3R graphite (C): theory against experiment

### Volume
| source | value | notes |
|---|---|---|
| LDA | 8.59 Å³/atom | calculated |
| SCAN+rVV10 | 8.732 Å³/atom | calculated |
| vdW-DF-cx | 8.56 Å³/atom | calculated |
| optPBE-vdW | 9.038 Å³/atom | calculated |
| vdW-DF | 8.771 Å³/atom | calculated |
| rev-vdW-DF2 | 8.726 Å³/atom | calculated |
| GFN1-xTB (tight binding) | 8.552 Å³/atom | calculated |
| vdW-DF3-opt1 | 8.609 Å³/atom | calculated |
| vdW-DF2 | 9.348 Å³/atom | calculated |
| vdW-DF3-opt2 | 8.655 Å³/atom | calculated |
| r²SCAN+rVV10 | 8.738 Å³/atom | calculated |
| vdW-DF-C09 | 8.522 Å³/atom | calculated |
| r²SCAN+D3 | 8.81 Å³/atom | calculated |
| rVV10 | 8.915 Å³/atom | calculated |
| measured | 8.74 Å³/atom | diffraction |

### Lattice constant a
| source | value | notes |
|---|---|---|
| r²SCAN+rVV10 | 2.457 Å | calculated |
| rev-vdW-DF2 | 2.466 Å | calculated |
| rVV10 | 2.47 Å | calculated |
| measured | 2.46 Å | graphite, rhombohedral (β), hexagonal axes |
| measured | 2.461 Å | rhombohedral graphite |

### Lattice constant c
| source | value | notes |
|---|---|---|
| rev-vdW-DF2 | 9.944 Å | calculated |
| r²SCAN+rVV10 | 10.03 Å | calculated |
| rVV10 | 10.12 Å | calculated |
| measured | 10.06 Å | graphite, rhombohedral |
| measured | 10.064 Å | β graphite |